DFT results

DFT-r2SCAN run on Sr₃Ag₂S₄ [R3̄m, No. 166] finished: ion-clamped dielectric constant (r²SCAN) = 5.15
DFT-r2SCAN run on K₂BiS₂ [P1̄, No. 2] finished: ion-clamped dielectric constant (r²SCAN) = 4.37
DFT-r2SCAN run on InS [C2/m] finished: ion-clamped dielectric constant (r²SCAN) = 6.91
DFT-r2SCAN run on Li₂Ca₆Mg₃ZrS₁₂ [C2, No. 5] finished: ion-clamped dielectric constant (r²SCAN) = 4.77
DFT-r2SCAN run on Ag₂HgGeS₄ [Pc, No. 7] finished: ion-clamped dielectric constant (r²SCAN) = 7.23
DFT-r2SCAN run on 4H-SiC [P63mc] finished: ion-clamped dielectric constant (r²SCAN) = 6.62 [observed: electronic permittivity 6.56 (4-layer polytype, in the basal plane, long-wavelength limit of Cauchy fit to measured indices)]
DFT-r2SCAN run on Si₆C₆H₇ [Cc, No. 9] finished: ion-clamped dielectric constant (r²SCAN) = 3.96
DFT-r2SCAN run on YBiAlRhO₆ [P1̄, No. 2] finished: ion-clamped dielectric constant (r²SCAN) = 5.94
DFT-r2SCAN run on digallium trisulfide [Cmc2₁, No. 36] finished: ion-clamped dielectric constant (r²SCAN) = 5.61 [observed: Ga2S3 (γ, F-43m): electronic permittivity 5.8 (298 K, infrared reflectivity)]
DFT-r2SCAN run on V₂W₂O₁₁ [P1̄, No. 2] finished: ion-clamped dielectric constant (r²SCAN) = 5.77
DFT-r2SCAN run on germanium disulphide [I4̄2d, No. 122] finished: ion-clamped dielectric constant (r²SCAN) = 5.20
DFT-r2SCAN run on Ga₅Al(BO₃)₆ [P3̄, No. 147] finished: ion-clamped dielectric constant (r²SCAN) = 3.39
DFT-r2SCAN run on arsenic anhydride [C2/c, No. 15] finished: ion-clamped dielectric constant (r²SCAN) = 3.87
DFT-r2SCAN run on zinc selenite [Pnma, No. 62] finished: ion-clamped dielectric constant (r²SCAN) = 4.21
DFT-r2SCAN run on MgPdWO₆ [P312, No. 149] finished: ion-clamped dielectric constant (r²SCAN) = 6.12
DFT-r2SCAN run on Ba₄Al₆O₁₂(O₂) [I4̄2m, No. 121] finished: ion-clamped dielectric constant (r²SCAN) = 2.65
DFT-r2SCAN run on beta-HfB₂O₅ finished: ion-clamped dielectric constant (r²SCAN) = 3.78
DFT-r2SCAN run on Y2Te2O7 [P2/c] finished: ion-clamped dielectric constant (r²SCAN) = 4.20
DFT-r2SCAN run on dipotassium pentafluoroaluminate [P4/mmm, No. 123] finished: ion-clamped dielectric constant (r²SCAN) = 1.81
DFT-r2SCAN run on NaGaTe2 [I4/mcm] finished: ion-clamped dielectric constant (r²SCAN) = 8.35
DFT-r2SCAN run on Al₂WO₆ [Pbcn, No. 60] finished: ion-clamped dielectric constant (r²SCAN) = 4.53
DFT-r2SCAN run on wolframite indium orthotantalate [P2/c, No. 13] finished: ion-clamped dielectric constant (r²SCAN) = 4.50
DFT-r2SCAN run on Ag₃Ge₅P₆ [I4̄3m, No. 217] finished: ion-clamped dielectric constant (r²SCAN) = 15.72
DFT-r2SCAN run on AgBe₆Au₁₁O₂₄ [P1̄, No. 2] finished: ion-clamped dielectric constant (r²SCAN) = 6.35
DFT-r2SCAN run on Ca4H5(NH)(NH2) [C2/m] finished: ion-clamped dielectric constant (r²SCAN) = 3.80
DFT-r2SCAN run on K₃SnPo₃ [P2₁/c, No. 14] finished: ion-clamped dielectric constant (r²SCAN) = 6.37
DFT-r2SCAN run on W₂O₃(BO₃)₂ [R32, No. 155] finished: ion-clamped dielectric constant (r²SCAN) = 4.61
DFT-r2SCAN run on SrMgTe₂ [P2/m, No. 10] finished: ion-clamped dielectric constant (r²SCAN) = 5.24
DFT-r2SCAN run on Sc₂IF₅ [P4/mmm, No. 123] finished: ion-clamped dielectric constant (r²SCAN) = 2.77
DFT-r2SCAN run on 3R-copper aluminum dioxide finished: ion-clamped dielectric constant (r²SCAN) = 5.26 [observed: electronic permittivity 3.6 (single crystal, along c, refractive index from interference fringes)]
DFT-r2SCAN run on Ge2Si17 [R3] finished: ion-clamped dielectric constant (r²SCAN) = 11.98
DFT-r2SCAN run on CaSnI₄ [P2/m, No. 10] finished: ion-clamped dielectric constant (r²SCAN) = 4.47